Computed values

compound & space group & case & method & remark & result & experiment \\
\hline
orthorhombic Ta2O5 (tantalum(V) oxide) & Cmmm, #65 & point defect Fe_Ta, substitution level 1/8 & hybrid DFT (HSE06) & - & substitution energy E_sub 9.4 eV & - \\
rhombohedral MnV2ZrO6 & R3, #146 & neutral point defect H_i, 40-atom supercell, referenced to the pure elements & TM & doubtful: it includes the strain energy of another functional's geometry & ΔE_f 1.3 eV & - \\
Cd2OSe & Cmc21 & (110) surface, 7.2 Å film & DFT (r2SCAN) & doubtful: the cells may differ in a second way, such as a distortion that only some of them made, so their differences needn't come from the stated change & ionization potential 6.0 eV & - \\
orthorhombic Ga7AlAs8 & Fmm2, #42 & - & DFT (r2SCAN) & - & unit-cell parameter a 8.024 Å; b-axis lattice constant 16.03 Å; lattice constant c 11.32 Å & - \\
rhombohedral La2Sc(10-10) surface & R32, #155 & film thickness 5.3 Å & hybrid DFT (HSE06) & - & WF 3.0 eV & - \\
B4PAsBiSb & Pm & - & hybrid DFT (HSE06) & - & calculated E_g 0.9 eV & - \\
VNiSi & Pnma & - & BEEF-vdW & doubtful: it includes the strain energy of another functional's geometry & formation energy per atom -0.6 eV atom⁻¹ & - \\
tetragonal RbCaF3 (rubidium calcium trifluoride) & P4/mbm, #127 & point defect Sr_Rb, substitution level 1/6 & hybrid DFT (HSE06) & - & calculated width of the largest electronic gap close to E_F 8.225 eV; calculated electronic gap between occupied and empty levels 0.000 eV & undoped RbCaF3 (perovskite, Pm-3m): band gap 10.8 eV (impurity luminescence excitation spectrum) \\
rhombohedral CuO2 (copper dioxide) & R-3m, #166 & atomically thin sheet, 2 monolayers & rev-vdW-DF2 & - & energy of cleavage 0.5 J m⁻² & - \\
orthorhombic Sc2S3 (discandium trisulfide) & Fddd, #70 & point defect Sn_Sc (site 2 of 2), substitution level 1/16 & PET-MAD-S 1.6 (machine-learned potential) & - & substitution energy E_sub 4.9 eV & - \\
tetragonal Fe2GaSi & P4/mmm, #123 & - & DFT (r2SCAN) & - & electronic DOS in a window of about ±0.4 eV centered on the Fermi energy 0.767 states/eV per atom; near-E_F spin polarization -17.78 %; largest single-site spin moment (m_max) 0.111 μB & - \\
B2 RhIn & - & point defect Fe_In, substitution level 1/16 & PET-OMat-S (machine-learned potential) & - & substitution energy E_sub 0.9 eV & - \\
MAX-phase Ti2GaN(10-10) surface & - & film thickness 10.3 Å & hybrid DFT (HSE06) & - & calculated E_g 0.0 eV & - \\
tetragonal LaYMo2O8 & I-4m2, #119 & - & DFT (PBEsol) & - & formation energy per atom -2.6 eV atom⁻¹ & - \\
rhombohedral Ni (nickel) & R-3m, #166 & - & EAM (force field) & - & cell volume per atom 11 Å3/atom & Ni (Fm-3m): volume 10.94 Å³/atom (293 K, diffraction) \\
tetragonal Hf2Cu2Ga & P4/mbm, #127 & point defect Ge_Ga, substitution level 1/6 & DFT (PBEsol) & - & electronic DOS in a window of about ±0.4 eV centered on the Fermi energy 0.582 states/eV per atom & - \\